Computed values

In experiments on Sr2Bi3 (Pnna), the volume is 35.03 Å³/atom (diffraction).
Task: estimate the PBE result for Sr2Bi3 in Pnna.
Answer: atomic volume 36.2 Å3/atom

Q: What does PBE give for KSnF5 in Cmcm?
A: The atomic volume is 19.1 Å3/atom.

Q: What does r2SCAN give for RbTl2Al2F9 in P4bm?
A: The atomic volume is 14.7 Å3/atom.

In experiments on IO2 (P21/c), the volume is 16.22 Å³/atom (298 K, diffraction).
Q: What does r2SCAN+rVV10 give for IO2 in P21/c?
A: The atomic volume is 16.8 Å3/atom.